Calculated properties

PBEsol predicts that pre-perovskite PbTiO3 in I4/m (+2.4% biaxial strain in the (001) plane) has a total energy per atom referenced to zero strain of 3.971 meV per atom and a mean in-plane stress (negative in compression) of 1.872 GPa.
PET-OMat-S (machine-learned potential) gives HfGeN2 in C2/m (remark: without LO-TO splitting) a highest optical phonon frequency at Γ of 635 cm-1.
RPBE predicts that Ti2N2O in Cmc21 has a calculated energy band gap of 2.0 eV.
PBE+D3(BJ) predicts that Sn2SSe3 in P3m1 has a bulk modulus B0 of 34 GPa.
MACE-MPA-0 (machine-learned potential) predicts that the molybdenum nickel silicide MoNiSi in F-43m (in the MoIrSi lattice) has a min. optical phonon freq. at Γ (imag. as negative) of 83.69 cm-1.
PBEsol gives LuIn2Ga intermetallic in P4/mmm (remark: without LO-TO splitting) a highest optical phonon frequency at Γ of 155 cm-1.
r2SCAN+rVV10 predicts that GeHf2O6 in C222 has a calculated energy band gap of 4.8 eV.
PET-MAD-S 1.6 (machine-learned potential) predicts that smithsonite (ZnCO3) in R-3c has a mean atomic volume of 9 Å^3/atom. As measured, it has a volume of 9.39 Å³/atom (diffraction).
r2SCAN+D3(BJ) gives WMoSe3Te in P3m1 (-3.6% biaxial strain in the (0001) plane) a calculated Eg (direct) of 1.248 eV.
PBE+U predicts that the sodium vanadium fluoride Na3VF7 in P4/mbm has a magnetization M of 0.1 μ_B/atom.
GW (G0W0@PBEsol) predicts that K3As in Fm-3m (+2% biaxial strain in the (110) plane) has a calculated Eg (direct) of 1.142 eV.
LDA predicts that the potassium silver ruthenium fluoride K2AgRuF6 in Fm-3m has a magnetization M of 0.1 μ_B/atom.
HSE06@PBE predicts that a sheet of indium gallium selenide In5GaSe6 (remark: doubtful) has a VBM depth below vacuum of 6.3 eV.
r2SCAN gives Hf3Ti2Ga3 intermetallic in P63/mcm ((0001)-plane biaxial strain: +1.6%, cell clamped out of plane) (remark: doubtful) a density of electronic states g(E) within roughly 0.4 eV on either side of the Fermi level of 0.666 states/eV per atom and a spin polarisation of the electronic states near the Fermi level of -9.45 %.
PBE predicts that the tin tungsten oxide SnWO5 in Pmc21 (ε_biax = +1.6% in the (100) plane) has an electron band mass of 0.87 m_e.
PBEsol gives AgNbO3 in Cmcm (+1% uniaxial strain along [001], other dimensions held) an average distance from each atom to its closest neighbor of 2.083 angstrom, a minimum distance from Ag to its nearest neighbors of 2.365 angstrom and a longest Ag bond length in the first coordination shell of 2.897 angstrom.
r2SCAN gives the silver bismuth niobium oxide Ag2BiNbO6 in R-3 (at 2 GPa) (remark: doubtful) a directional harmonic mean hole mass ⟨1/mh*⟩⁻¹ of 2.523 m_e.
r2SCAN gives the barium manganese antimonide BaMnSb2 in I4/mmm (at 8 GPa) a cell length a of 4.301 angstrom, a c-axis length of 23.12 angstrom, a ρ_calc of 6.767 g cm⁻³, an average distance from each atom to its closest neighbor of 2.953 angstrom, a minimum distance from Mn to its nearest neighbors of 2.685 angstrom and a longest Mn bond length in the first coordination shell of 2.685 angstrom. Measurements on BaMnSb2 (D023, I4/mmm) at ambient pressure find a = 4.53, c = 24.34 Å.
PBE+U predicts that the lithium gold nickel oxide Li3AuNi2O4 in Fddd has a mean atomic volume of 12 Å^3/atom.
r2SCAN gives RuCoNi2Al5 intermetallic in Pmm2 a magnetization M of 0.3 μ_B/atom.
PBEsol gives SnSi6C7 in R3m (under uniaxial strain of -2.25% in the [0001] direction, other dimensions fixed) an average distance from each atom to its closest neighbor of 1.870 angstrom, a minimum distance from Si to its nearest neighbors of 1.817 angstrom and a longest Si bond length in the first coordination shell of 1.913 angstrom.
PBE0 gives GeZnO2 in P4mm a calculated energy band gap of 3.2 eV.
PBEsol predicts that the aluminum gallium oxide AlGa3O6 in Cm ((010)-plane biaxial strain: +2%, cell clamped out of plane) has an electron band mass of 0.26 m_e.
PET-OMat-S+D3(BJ) (machine-learned potential) predicts that SrH4O3 in Pmc21 (ε_biax = -0.8% in the (100) plane) has a mean atomic volume of 9 Å^3/atom.
LDA predicts that GeC in P63/mmc has a calculated Eg (direct) of 0.395 eV.
PBE+D3(BJ) gives TaSTe in P-6m2 a mean atomic volume of 22 Å^3/atom.
GW (G0W0@LDA) gives rock-salt KBr in Fm-3m (at 4 GPa) a calculated energy band gap of 7.3 eV. Measurements on KBr (Fm-3m) at ambient pressure find a band gap of 7.6 eV.
LDA gives SiFe2Al in Fm-3m (remark: doubtful) a density of electronic states g(E) within roughly 0.4 eV on either side of the Fermi level of 0.643 states/eV per atom.
MACE-MPA-0 (machine-learned potential) predicts that Y2PTe2Se in P-3m1 has an E_form of -0.8 eV per atom.
r2SCAN gives Ti2AlCu in P4mm a density of electronic states g(E) within roughly 0.2 eV on either side of the Fermi level of 0.718 states/eV per atom and a Fermi velocity averaged over the Fermi surface of 2.724 10⁵ m/s.
PW91 predicts that VGe2 in I4/mmm (at 3 GPa) has a density of electronic states g(E) within roughly 0.2 eV on either side of the Fermi level of 0.445 states/eV per atom and a Fermi velocity averaged over the Fermi surface of 4.702 10⁵ m/s.
PBEsol gives the titanium tin sulfide TiSnS4 in Imma (at 4 GPa) a mean atomic volume of 20 Å^3/atom.